RhPtNiGa (F-43m) (+0.75% biaxial strain in the (110) plane) was studied in PET-OMat-S (machine-learned potential), where its volume per atom equals 13.8 Å³ per atom.
Experiment gives C5H10N2O7P2 (P-1) a = 8.422, b = 8.604, c = 8.182 Å (298 K, powder X-ray diffraction, on the paper's own axes). C₅H₁₀N₂O₇P₂ (P1̄) was studied in HSE06+D3, where its unit cell dimension a equals 8.154 Å, its unit-cell parameter b equals 8.338 Å, its cell parameter along the c axis equals 8.495 Å, its crystallographic density D_x equals 1.951 g/cm^3, its mean nearest-neighbour (NN) spacing equals 1.156 Å and its minimum first-shell distance around C equals 1.075 Å.
Y₂TiN₃ (yttrium titanium nitride) (Cmmm) was studied in r2SCAN-L, where its theoretical band gap E_g equals 0.00 eV.
Within r2SCAN, Pb2RuTaO6 (P4/mmm) is found to have a volume per atom of 13.0 Å³ per atom.
Within PET-MAD-S 1.6 (machine-learned potential), Ca₃Ga₄Al₂ intermetallic (C2/m) is found to have a volume per atom of 22.2 Å³ per atom.
MnRu₃ intermetallic (Pmmn) (+2.4% (001) biaxial strain) was studied in PET-OMat-S (machine-learned potential), where its ΔE vs. the undeformed cell equals 22.01 meV per atom and its average in-plane stress (σ_xx + σ_yy)/2 (tensile > 0) equals 10.46 GPa.
Within HSEsol, Zn₂Cd₂SeTe₃ (Pmm2) (remark: doubtful: it includes the strain energy of another functional's geometry) is found to have an energy difference ΔE with respect to the Fmm2 ordered configuration of 2.882 meV per atom.
BaSiP₂O₈ (C2/m) (-2.4% (001) biaxial strain) was studied in DD-RSH-CAM, where its theoretical minimum direct energy gap equals 9.907 eV.
Within MACE-MPA-0 (machine-learned potential), Hg₄P₂BrCl (I4̄) is found to have a formation energy of -0.24 eV atom⁻¹.
VCrP (P-62m) was studied in r2SCAN, where its N(E) within ~0.2 eV of E_F equals 0.845 states/eV per atom.
Within evGW@r2SCAN, HgGaCl₄ (mercury gallium chloride) (P1̄) is found to have a theoretical band gap E_g of 5.85 eV.
Within PBEsol, MnBr2 (P4/nbm) is found to have a m_e* of 1.00 m₀.
Within BLYP, GaBi₂S₄I (C2/m) (with the lattice vectors of Bi₂InS₄I) is found to have a theoretical band gap E_g of 1.10 eV.
Within PBEsol, Ga₂GeN (P6₃/mmc) (pressurized to 3 GPa) is found to have a volume per atom of 13.5 Å³ per atom.
Within HSEsol, Mg₂BeSeTe₂ (Imm2) (-1.2% (010) biaxial strain) is found to have a theoretical band gap E_g of 2.27 eV.
As measured, AgInTe2 (I-42d) has a volume of 33.02 Å³/atom (diffraction). Within LDA, AgInTe₂ (silver indium telluride) (P3m1) is found to have a volume per atom of 32.7 Å³ per atom.
Within LDA, FePd₂Ag intermetallic (P4/mmm) is found to have a magnetization M of 0.86 Bohr magnetons per atom.
Within SevenNet-0 (machine-learned potential), CdCu₂SiSe₂Te₂ (C2) (remark: without LO-TO splitting) is found to have a maximum zone-center phonon frequency (no LO-TO splitting) of 364 1/cm.
Within r2SCAN+rVV10, MoMn₂S₂Se₄ (P3m1) is found to have a magnetization M of 0.67 Bohr magnetons per atom.
TaNb₂CrN₄ (tantalum niobium chromium nitride) (R3m) was studied in PET-OMat-S (machine-learned potential), where its min. optical phonon freq. at Γ (imag. as negative) equals 84.83 1/cm.
Within rVV10, TaSe5 (Cmcm) (at 4.5 GPa) is found to have a volume per atom of 22.4 Å³ per atom.
Within HSEsol, C₇H₇ClN₂S (P1̄) (pressurized to 2 GPa) is found to have a theoretical minimum direct energy gap of 4.317 eV.
CaTa₂O₆ (calcium tantalum oxide) (P4/mmm) (with the lattice vectors of SrTa₂O₆) was studied in PBEsol, where its Hill shear modulus equals 96.13 GPa, its polycrystalline Young's modulus (Hill) equals 247.7 GPa, its C11 equals 420.9 GPa, its C12 equals 52.11 GPa and its C13 equals 97.77 GPa.
Pd₃Al₂Sn₃ intermetallic (R3̄m) was studied in PBEsol (remark: without LO-TO splitting), where its maximum zone-center phonon frequency (no LO-TO splitting) equals 365 1/cm.
Zr2InN (P63/mmc) (+1% uniaxial strain along [0001]) was studied in r2SCAN, where its mean transverse normal strain equals -0.299 %.
Within LDA, WC-type MoC is found to have a volume per atom of 10.0 Å³ per atom.
Ga₆As₅Sb (Pm) was studied in MACE-MPA-0+D3(BJ) (machine-learned potential), where its volume per atom equals 23.7 Å³ per atom.
Within PBEsol, TaCoIr intermetallic (P6₃/mmc) is found to have a Θ_D (elastic) of 384.8 K.
Fe2MnNi (Fm-3m) was studied in PBEsol, where its min. optical phonon freq. at Γ (imag. as negative) equals 208.9 1/cm.
Within r2SCAN, ordered Hf₀.₇₅Zr₀.₂₅P (P3m1) is found to have a formation energy of -1.47 eV atom⁻¹.
Fe₂BC₃ (Fmm2) (with the lattice vectors of Ru₂BC₃) was studied in r2SCAN, where its magnetization M equals 0.96 Bohr magnetons per atom.
WNi₂Si₃ (tungsten nickel silicide) (Pmc2₁) (-0.75% (100) biaxial strain) was studied in r2SCAN, where its unit cell dimension a equals 3.454 Å, its unit-cell parameter b equals 8.577 Å, its cell parameter along the c axis equals 5.144 Å, its crystallographic density D_x equals 8.402 g/cm^3, its mean nearest-neighbour (NN) spacing equals 2.296 Å and its minimum first-shell distance around W equals 2.501 Å.